First-principles data

formula  symmetry  theory  result
Sr3Ru4O16  P-4  r2SCAN+U  shear modulus 18 GPa; Young's modulus 47 GPa
La3BiO7  Cmcm  DFT (r2SCAN)  volume 16.0 Å³/atom
Gd2Si2O7  Pnma  PBEsol ΔSCF, scaled to measurement  estimated energy of Ce³⁺'s lowest 4f-5d absorption 3.79 eV
CdAsSe2Br  C2/m  r2SCAN+rVV10  volume 25.8 Å³/atom